According to rSCAN, ScAlN2 [Pmmn] has a computed min. direct gap of 1.271 eV.

At the DD-RSH-CAM level, hexagonal LiPSr [No. 194] shows a computed min. direct gap of 2.214 eV and a median optical transition energy of 4.715 eV.

According to GGA-PBEsol, rhombohedral ordered GeS₀.₅Te₀.₅ [No. 166] has a mean atomic volume of 22 Å3/atom.

At the GGA-PBEsol level, AuSn [P21/m] shows an electronic DOS in a window of about ±0.2 eV centered on the Fermi energy of 0.426 states/eV per atom and an average electron speed at the Fermi level of 9.679 10⁵ m/s.

According to GGA-PBEsol, tetragonal As₂BaMg₂ [No. 139] has a mean atomic volume of 25 Å3/atom.

At the PET-OMat-S (machine-learned potential) level, rhombohedral In₄P₄PbSe [No. 160] shows an E_f of -0.2 eV atom⁻¹.

At the r2SCAN meta-GGA level, PbSe2 [Pa-3] shows a lowest optical phonon frequency at Γ (imaginary shown as negative) of 17.51 cm⁻¹.

At the MS2 level, HfTaN [P3m1] (on the lattice of HfZrN) shows an electronic DOS in a window of about ±0.2 eV centered on the Fermi energy of 0.251 states/eV per atom and an average electron speed at the Fermi level of 4.301 10⁵ m/s.

At the r2SCAN meta-GGA level, tetragonal Cu₂NbRu₄Ta [No. 139] shows a lowest optical phonon frequency at Γ (imaginary shown as negative) of 79.14 cm⁻¹.

According to vdW-DF3-opt1, monoclinic SiP (silicon phosphide) [No. 8] (remark: doubtful: the gap is so narrow that the bands may be crossed or inverted) has a computed energy gap of 0.1 eV. In experiments on SiP (Cmc21), the band gap is 1.71 eV.

At the PET-OMAD-S (machine-learned potential) level, tetragonal In₂N₄ScY [No. 139] (external pressure of 8 GPa) (remark: without LO-TO splitting) shows a highest optical phonon frequency at Γ of 521 cm⁻¹.

At the HSE06 hybrid DFT level, cubic Ca₂GaZn [No. 225] shows a lowest optical phonon frequency at Γ (imaginary shown as negative) of 71.46 cm⁻¹.

According to GGA-PBEsol, Ba2WO5 [Pnma] (+3% uniaxial strain along [001], other dimensions held) has a lowest optical phonon frequency at Γ (imaginary shown as negative) of 41.73 cm⁻¹, a direction-averaged optical dielectric constant of 4.560 and a direction-averaged n(0) of 2.135.

According to GGA-PBEsol, trigonal CdTe₃Zn₂ [No. 157] has a computed energy gap of 0.9 eV.

At the r2SCAN meta-GGA level, tetragonal ordered Mg₀.₅Zn₀.₅S [No. 122] (external pressure of 4 GPa) (remark: without LO-TO splitting) shows a highest optical phonon frequency at Γ of 387 cm⁻¹.

At the GGA-PBEsol level, rhombohedral CGeSi₈ [No. 160] (ε_biax = +1% in the (101̄0) plane) shows a mean atomic volume of 19 Å3/atom.